DFT results

[r²SCAN] Sr2TlSbO6 in R-3, Ge substituting for Tl, 1 in 4: lattice parameter along the a axis = 5.799 Å, lattice parameter c = 14.09 Å, mean dopant–neighbour distance over the 6 closest atoms = 1.973 Å, relative change in volume per atom = -2.582 %
[r²SCAN] monoclinic Sn5Ge7 in No. 3: lattice parameter along the a axis = 6.052 Å, b lattice parameter = 6.067 Å, lattice parameter c = 9.556 Å
[r²SCAN] K2CN2 in C2/m: lattice parameter along the a axis = 5.781 Å, b lattice parameter = 5.687 Å, lattice parameter c = 5.743 Å [experimental value: a = 5.788, b = 5.703, c = 5.786 Å (powder X-ray diffraction, on the paper's own axes)]
[r²SCAN] Ca2Cu3ZnGa4 in P-4m2, Sn substituting for Ga (site 3 of 3), 1 in 16 (remark: doubtful: the cells may differ in a second way, such as a distortion that only some of them made, so their differences needn't come from the stated change): lattice parameter along the a axis = 4.208 Å, lattice parameter c = 10.13 Å, mean dopant–neighbour distance over the 5 closest atoms = 2.638 Å
[r²SCAN] monoclinic Ta3NbV in No. 12: lattice parameter along the a axis = 13.42 Å, b lattice parameter = 4.571 Å, lattice parameter c = 5.641 Å, cell angle beta (conventional cell) = 98.21 °
[r²SCAN] orthorhombic TiW2MoAl12 in No. 25: lattice parameter along the a axis = 3.764 Å, b lattice parameter = 8.327 Å, lattice parameter c = 7.664 Å
[r²SCAN] orthorhombic copper silver sulfide (AgCuS) in No. 63: lattice parameter along the a axis = 3.930 Å, b lattice parameter = 6.766 Å, lattice parameter c = 8.273 Å [experimental value: a = 4.06, b = 6.66, c = 7.99 Å (diffraction, on the paper's own axes)]
[r²SCAN] cubic La3AlO in No. 221: lattice parameter along the a axis = 5.039 Å [experimental value: a = 5.032 Å (X-ray powder diffraction)]
[r²SCAN] tetragonal Ta3WMo2 in No. 123: lattice parameter along the a axis = 3.220 Å, lattice parameter c = 9.654 Å, density = 15.24 g/cm3, mean nearest-neighbour (NN) spacing = 2.786 Å, minimum interatomic distance = 2.783 Å
[r²SCAN] monoclinic Ga5Al3As2Sb6 in No. 6, Se-for-As substitution (Se(As)) (next to 2 Al and 2 Ga), 1 in 4: lattice parameter along the a axis = 7.352 Å, b lattice parameter = 4.319 Å, lattice parameter c = 13.96 Å, mean dopant–neighbour distance over the 4 closest atoms = 2.608 Å, relative change in volume per atom = 0.834 %
[PBEsol] monoclinic Au4Cu3Zn in No. 12, Pd-for-Cu substitution (Pd(Cu)) (next to 8 Au and 4 Zn), 1 in 12: lattice parameter along the a axis = 5.619 Å, b lattice parameter = 5.624 Å, lattice parameter c = 7.898 Å, mean dopant–neighbour distance over the 12 closest atoms = 2.775 Å, relative change in volume per atom = 0.784 %
[r²SCAN] TaW4Mo in P-3m1: lattice parameter along the a axis = 4.508 Å, lattice parameter c = 5.494 Å